Computed values

We ran r2SCAN meta-GGA on LiMnGe2O6 (C2/c, #15) and found that its calculated E_g^dir is 1.62 eV.
When Cs3Zr2I9 (P6_3/mmc, #194) is calculated with HSE06 hybrid DFT, the calculated E_g^dir is 1.35 eV.
We ran HSE06 hybrid DFT on Lu2NbO5F (P2/c, #13) and found that its calculated E_g^dir is 5.14 eV, its density is 8.05 g/cm3 and its formation energy with respect to competing phases is 27 meV/atom.
When perovskite RbMnF3 (Pm-3m, #221) is calculated with HSE06 hybrid DFT, the calculated E_g^dir is 5.57 eV.
We ran r2SCAN meta-GGA on SrZrSe3 (Pnma, #62) and found that its calculated E_g^dir is 0.48 eV.
When Cs2KPbF5 (I4mm) is calculated with HSE06 hybrid DFT, the calculated E_g^dir is 6.03 eV.
When BaLa2O4 (R-3m, #166) is calculated with HSE06 hybrid DFT, the calculated E_g^dir is 4.64 eV.
We ran HSEsol on SrBiO2Br (Cmcm, #63) and found that its calculated E_g^dir is 4.50 eV, its density is 6.64 g/cm3 and its formation energy with respect to competing phases is -78 meV/atom.
When Cs2AgWBr6 (Fm-3m, #225) is calculated with HSE06 hybrid DFT, the calculated E_g^dir is 1.98 eV.
When PbHSI (C2/m) is calculated with HSE06 hybrid DFT, the calculated E_g^dir is 2.88 eV.
In the lab, ZnCo2O4 (Fd-3m) shows a band gap of 1.3 eV (film, x-ray photoemission and absorption with optical spectroscopy). We ran HSE06 hybrid DFT on ZnCo2O4 (Fd-3m) and found that its calculated E_g^dir is 4.04 eV.
When Mn2O3 (ζ, perovskite, P-1) is measured, the band gap is 0.45 eV (direct). When Mn2O3 (C2/c) is calculated with r2SCAN meta-GGA, the calculated E_g^dir is 0.89 eV.